Computed values

When Mg2ZnO3 [C2/m] (-3% biaxial strain in the (010) plane, other dimensions held) is calculated with HSE06@PBE, the theoretical band gap Eg is 5.1 eV.
When Nb2O5 [Pmmn] (+1% [001] uniaxial strain) is calculated with GGA-PBEsol, the a-axis lattice constant is 3.816 angstrom, the unit cell dimension b is 12.86 angstrom, the c is 3.992 angstrom, the mass density is 4.506 g/cm³, the mean nearest-neighbour (NN) spacing is 1.856 angstrom and the shortest bond length from Nb to its first coordination sphere is 1.779 angstrom. Experimentally, unstrained Nb2O5 (phase not stated) has a density of 4.55 g/cm³.
We ran DFT-LDA on LaPb3 [Pm-3m] and found that its bulk elastic modulus is 60 GPa.
When layered α-LiAlO2 is calculated with DFT-LDA, the theoretical Eg^dir is 6.536 eV.
When a two-dimensional crystal of MoO3 is calculated with GGA-PBEsol, the ionization potential (IP) is 8.5 eV.
When AgIn [P-6m2] (+1% [11-20] uniaxial strain) is calculated with GGA-PBEsol, the c is 4.509 angstrom, the mass density is 9.249 g/cm³, the mean nearest-neighbour (NN) spacing is 2.911 angstrom, the shortest bond length from In to its first coordination sphere is 2.911 angstrom, the longest In–neighbour distance in the first coordination sphere is 3.223 angstrom and the average strain perpendicular to the loading direction is -0.344 %.
When CsGa7 [R-3m] is calculated with GGA-PBEsol, the electronic DOS in a window of about ±0.4 eV centered on the Fermi energy is 0.199 states/eV per atom.
When delafossite LuAgO2 [R-3m] is calculated with GGA-PBE, the theoretical Eg^dir is 2.673 eV.
When AlB3N4 [Pmm2] (at 2 GPa) is calculated with PBE+D3(BJ), the mean atomic volume is 9 Å^3/atom.
When Mn2PBr [R3m] is calculated with DFT-LDA, the net magnetic moment μ is 0.5 Bohr magnetons per atom.
When B1 RbI is calculated with AM05, the conduction-band effective mass is 0.35 m₀. In experiments on it, the electron mass is 0.365 mₑ (the bare band mass, the polaron's being 0.72).
When SrAl6HfO12 [C2] (under biaxial strain of +0.75% in the (001) plane) is calculated with GGA-PBE, the longest O–neighbour distance in the first coordination sphere is 1.851 angstrom and the (001) out-of-plane strain is -0.195 %.
We ran r2SCAN meta-GGA on HfTi7Si7Ge [Pm] (+4.5% biaxial strain in the (001) plane) and found that its mean atomic volume is 16 Å^3/atom.
When MnCo7 [P4/mmm] is calculated with PET-OMat-S (machine-learned potential), the C44 is 119.0 GPa.
When As3Sb [Pm] (at 1 GPa) is calculated with GGA-PBEsol (remark: without LO-TO splitting), the highest phonon wavenumber at q = 0 (without LO–TO splitting) is 211 1/cm.
When LaYAl2O6 [R32] (under biaxial strain of -1% in the (0001) plane) is calculated with revPBE, the hole effective mass (harmonic mean over directions) is 1.642 m₀, the energy relative to the unstrained structure is 2.881 meV atom⁻¹ and the mean biaxial stress (tension positive) is -4.368 GPa.
We ran PET-OMat-S (machine-learned potential) on BaCaMg4P4 [P2/m] and found that its mean atomic volume is 24 Å^3/atom.
When Mo3InTe3 [P6_3/m] (under biaxial strain of +3% in the (0001) plane) is calculated with DFT-LDA, the energy relative to the unstrained structure is 8.314 meV atom⁻¹ and the mean biaxial stress (tension positive) is 1.753 GPa.
When SnGeS2 [P2_1/m] (same cell size and shape as SnGeSe2) is calculated with DFT-LDA, the hole effective mass (harmonic mean over directions) is 0.490 m₀.
When B2 YZn is calculated with LAK, the mean atomic volume is 24 Å^3/atom. In experiments on it, the volume is 22.90 Å³/atom (diffraction).
When β-NaHSO4 (+1.2% shear, axes [100] and [010]) is calculated with GGA-PBE (remark: doubtful), the hole effective mass (harmonic mean over directions) is 8.280 m₀.
When Co5Ge2Si3 [P4/mmm] (under biaxial strain of +1% in the (001) plane) is calculated with GGA-PBE, the mean atomic volume is 12 Å^3/atom.
We ran PET-OMat-S (machine-learned potential) on WMo2N3 [P-6m2] and found that its C44 is 277.0 GPa, its Poisson's ratio (Hill) is 0.241, its longitudinal sound velocity vl (polycrystalline) is 7.482 km/s, its isotropic aggregate VS is 4.369 km/s and its θD from the mean sound velocity is 667.4 K.
We ran GGA-PBE on Ga2AlP2As [P3m1] (remark: doubtful) and found that its ε∞ (isotropic average) is 10.55 and its directionally averaged long-wavelength refractive index is 3.248.
When WTiSSe3 [P3m1] (+3% biaxial strain in the (0001) plane, other dimensions held) is calculated with PBE+D3(BJ), the mean nearest-neighbour (NN) spacing is 2.526 angstrom, the shortest bond length from W to its first coordination sphere is 2.457 angstrom and the longest W–neighbour distance in the first coordination sphere is 2.576 angstrom.
When PbSnP2 [R3m] is calculated with PET-OMAD-S+D3(BJ) (machine-learned potential), the lowest optical phonon frequency at Γ (imaginary shown as negative) is 31.26 1/cm.
When ZrSi5N8 [Pm] (-2.4% equibiaxial strain in (100), other strain components zero) is calculated with GFN1-xTB (tight binding), the theoretical Eg^dir is 1.639 eV.
We ran DFT-LDA on SrTiO3 [R3m] (under biaxial strain of +0.75% in the (11-20) plane) and found that its energy relative to the unstrained structure is 1.261 meV atom⁻¹ and its mean biaxial stress (tension positive) is 2.589 GPa.
We ran PBE+D3(BJ) on Rb6AuCuO2 [P-6m2] (remark: doubtful) and found that its conduction-band effective mass is 0.58 m₀.
When TiFePdSi2 [I-4m2] is calculated with GGA-PBE, the mass density is 6.201 g/cm³, the mean nearest-neighbour (NN) spacing is 2.422 angstrom, the a-axis lattice constant is 3.794 angstrom, the c is 9.908 angstrom and the average nearest-neighbor distance at the 16-coordinate Ti site is 3.017 angstrom.
We ran GGA-PBEsol on Ga-I (under biaxial strain of +1% in the (100) plane) (remark: doubtful: the k-mesh, or the interpolation on it, may be too coarse) and found that its lowest optical phonon frequency at Γ (imaginary shown as negative) is 74.59 1/cm.
We ran GGA-PBEsol on CaCrCl5 [C2/c] and found that its average nearest-neighbor distance at the 6-coordinate Cr site is 2.324 angstrom.